Calculated properties

At the GW (G₀W₀@PBE) level, Ge3 Pb1 S1 Te3 [Pm] shows a calculated band gap Eg of 0.4 eV.

At the MACE-MPA-0+D3(BJ) (machine-learned potential) level, a Vac_Cl[0] center in hexagonal perovskite rubidium nickel chloride (30-atom cell, from the pure elements) shows a defect formation energy of 2.0 eV.

According to DFT (LDA), a neutral vanadium interstitial in tetragonal scheelite bismuth vanadate (24-atom cell, from the pure elements) (remark: doubtful: it includes the strain energy of another functional's geometry) has a defect formation energy of 0.1 eV.

At the DFT-PBE level, the (10-10) surface of Au1 Cu1 Sn2 [P-3m1] (14.9 Å film) shows a work function Φ of 4.2 eV.

At the LAK level, the (100) surface of iron diboride [Pnma] (4.8 Å film) (remark: doubtful: it includes the strain energy of another functional's geometry) shows a specific surface energy of 2.5 J m⁻².

According to DFT-r2SCAN, Zr6CN5 [P-3m1] has a density of states N(E) averaged over approximately EF ± 0.4 eV of 0.295 states/eV per atom.

According to DFT-PBEsol, the (001) surface of periclase (magnesium oxide) (8.4 Å film) has an ionization potential of 5.3 eV. When MgO (Fm-3m) is measured, the ionisation energy is 6.7 eV (MIES).

According to DFT-PBE, the (110) surface of L10 CoPt [P4/mmm] (9.4 Å film) has a work function Φ of 4.9 eV.

According to DFT-PBE, the (001) surface of diamond-cubic germanium (7.2 Å film, hydrogen-capped) has a z_max − z_min of the non-H nuclei in the slab of 5.640 Å and a closest contact distance among atoms other than hydrogen of 2.468 Å.

At the vdW-DF-C09 level, the (010) surface of ordered CuIn0.5Al0.5O2 [C2/m] (4.6 Å film) shows an ionization potential of 4.9 eV.

At the DFT-PBEsol level, an I_Te center in rock-salt strontium telluride [Fm-3m] (1 in 16) shows a calculated widest gap in the density of states around EF of 1.716 eV and a calculated E_gap (HOMO-LUMO) of 0.000 eV. Measurements on undoped SrTe (Fm-3m) find a smallest direct gap of 3.6 eV (optical spectroscopy).

According to AM05, ordered Sn0.25Si0.25Ge0.5 [P3m1] (under +2% of biaxial strain in the (0001) plane) has a density of states N(E) averaged over approximately EF ± 0.4 eV of 0.104 states/eV per atom.

According to DFT-PBE, As4 B2 Ga3 Sb1 [R3m] has a compression modulus of 70 GPa.

At the PBE+D3(BJ) level, a sheet of gamma-GaSe [R3m] (3 layers) shows a mean distance to the closest neighbouring atom of 2.461 Å, a vertical height h between the lowest and highest atoms of 20.68 Å and a mean layer spacing of 7.937 Å.

According to DFT-HSE06, the (11-20) surface of Mg1 Pb1 S1 Se1 [R3m] (4.0 Å film) has an EA of 2.6 eV.

According to PET-OMat-S (machine-learned potential), SiGe [Cm] has a formation energy of 0.0 eV/atom.